DFT results

- InSiTe3 (C2/m): r²SCAN+rVV10 bulk elastic modulus 26 GPa
- PtMgSr2O6 (Fm-3m): r2SCAN meta-GGA V_zz(Sr) 0.05 ×10²¹ V/m², Sr quadrupolar asymmetry parameter η_Q 0.00, unsigned quadrupole coupling constant (QCC) of Sr 0.366 MHz, Sr NQR frequency ν_NQR (highest line) 0.061 MHz, V_zz(Mg) -0.02 ×10²¹ V/m², V_zz(O) 9.87 ×10²¹ V/m²
- Hf2ON2 (P1): r2SCAN meta-GGA elastic tensor component C24 -0.6 GPa, elastic tensor component C25 1.5 GPa, elastic tensor component C26 -7.3 GPa, elastic tensor component C34 -1.0 GPa, elastic tensor component C35 -0.4 GPa, elastic tensor component C36 4.5 GPa
- AlInSr2S5 (Cmc21): r2SCAN meta-GGA m_e* 0.42 m_e
- Ir4TaSr2Ge3 (P-4m2): r2SCAN meta-GGA strontium 4d density of states at the Fermi energy per eV per strontium atom 0.48, tantalum 5d density of states at the Fermi energy per eV per tantalum atom 0.96, iridium 5d density of states at the Fermi energy per eV per iridium atom 0.47, germanium 4s density of states at the Fermi energy per eV per germanium atom 0.037, germanium 4p density of states at the Fermi energy per eV per germanium atom 0.37
- RbInH4 (I41/a): r²SCAN shifted to the HSE06 gap direct absorption onset at α = 1 μm⁻¹ 5.58 eV, calculated absorption edge offset above E_g 0.44 eV, direct absorption onset at α = 10 μm⁻¹ 5.98 eV, direct absorption coefficient at 589 nm 0.00 per μm, ideal solar cell efficiency for a 0.5 μm thick absorber with direct absorption only 0.0 %
- C9H13NO10 (P-1): r²SCAN+rVV10 first-neighbor distance r(H–O) 0.98 Å, first-neighbor distance r(H–N) 1.03 Å, first-neighbor distance r(C–H) 1.08 Å, first-neighbor distance r(C–O) 1.22 Å
- Pd6CuAg (P4/mmm): r2SCAN meta-GGA elastic tensor component C11 202 GPa, elastic tensor component C12 152 GPa, elastic tensor component C13 147 GPa, elastic tensor component C33 205 GPa, elastic tensor component C44 72.9 GPa, elastic tensor component C66 75.0 GPa
- MoTa2Se6 (C2/m): r²SCAN+rVV10 number of electrons in occupied 5d states per Ta atom 3.8, number of electrons in occupied 4d states per Mo atom 5.3, mean energy of the filled molybdenum 4d states measured from the Fermi level -2.64 eV, number of electrons in occupied 4p states per Se atom 4.3, mean energy of the filled selenium 4p states measured from the Fermi level -3.32 eV
- MnN2O2 (P21/m): r²SCAN+rVV10 electron effective mass along b 4.5 m_e, conduction-band effective mass along a 15 m_e
- ZrDy2S5 (Pnma): HSE06 hybrid DFT (remark: 4f levels left out) calculated band gap E_g 2.0 eV
- InRu3Y4 (P4/mmm): r2SCAN meta-GGA number of electrons in occupied 5p states per In atom 2.2, mean energy of the filled indium 5p states measured from the Fermi level -2.20 eV
- HgCeLaO2 (I4mm): r2SCAN meta-GGA DOS at the Fermi level 0.47 per eV per atom
- Pd3Fe (Imm2): r2SCAN meta-GGA logarithmic volume derivative of the magnetic moment 0.15, bulk modulus of elasticity 175 GPa; vs measured: Pd3Fe (atomically ordered cubic (Cu3Au type), Pm-3m): bulk modulus = 183 GPa (high-pressure powder neutron diffraction)
- Al2Sr3P4 (Pnnm): r²SCAN+rVV10 ratio of bulk modulus to shear modulus 1.53, longitudinal sound velocity 5.57 km s⁻¹, shear wave velocity 3.30 km s⁻¹, Debye-averaged speed of sound 3.65 km s⁻¹, T_D 372 K, κ_L,min 0.79 W m-1 K-1
- RhNiKF5 (Imma): r²SCAN+U magnetization M 0.0 μB/atom